compound, symmetry, case, lab value, method, result
δ-GaSe, P63mc, -2% axial strain in the [1-100] direction, "GaSe (P63mc): band gap 2.3 eV (film, 3 layers, 77 K, scanning tunnelling spectroscopy)", r²SCAN0, calculated lowest direct bandgap 2.943 eV
Ba2H3Br, P-3m1, -, -, HSE06, calculated lowest direct bandgap 3.438 eV
ordered Mg0.75Hg0.25O, P3m1, -, -, HSE06, calculated lowest direct bandgap 1.452 eV
AgTlTe, Pnma, -, -, LAK, calculated lowest direct bandgap 1.102 eV
ordered In0.5Al0.5P0.5As0.5, Pmm2, "uniaxial [001] strain of +1.5%, laterally clamped", -, M05, calculated lowest direct bandgap 2.334 eV
ordered Cs0.5Rb0.5KSe, P4mm, -, -, DD-RSH-CAM, calculated lowest direct bandgap 3.893 eV
BiNbO4, C2/c, (001) in-plane biaxial strain of +2%, "unstrained BiNbO4 (P-1): band gap 3.36 eV (powder, diffuse reflectance)", LC-ωPBE, calculated lowest direct bandgap 9.116 eV; strain energy 4.983 meV/atom; average in-plane stress (tensile positive) 2.366 GPa
GeSi5N8, F-43m, at 4 GPa, -, GW (G0W0 from r²SCAN), calculated lowest direct bandgap 5.226 eV
1T-HfSe2, P-3m1, at 1 GPa, "HfSe2 (1T, P-3m1) at ambient pressure: smallest direct gap 2.02 eV (reflectivity)", GW (G0W0 from r²SCAN), calculated lowest direct bandgap 2.323 eV
Na2Pb2S3, C2/m, -, -, HSE06, calculated lowest direct bandgap 2.088 eV
Sc4S3O4, Amm2, -, -, HSE06, calculated lowest direct bandgap 2.585 eV; hole eff. mass (directional harmonic avg.) 0.627 m_0
ordered Cd0.25Mg0.75O, R-3m, -, -, LDA, calculated lowest direct bandgap 2.310 eV
ordered Hg0.5Zn0.5Te, P-4m2, (001) in-plane biaxial strain of +3%, -, HSE06, calculated lowest direct bandgap 0.882 eV
Cu3NbS2Te2, Cmm2, on the lattice of Cu3VS2Te2, -, HSE06, calculated lowest direct bandgap 2.235 eV
Sr2ZnO3, Immm, -, -, HSE06, calculated lowest direct bandgap 3.890 eV
rocksalt NaCl, Fm-3m, (110) in-plane biaxial strain of +0.8%, "unstrained NaCl (NaCl structure, Fm-3m): band gap 8.6 eV", HSE06, calculated lowest direct bandgap 6.483 eV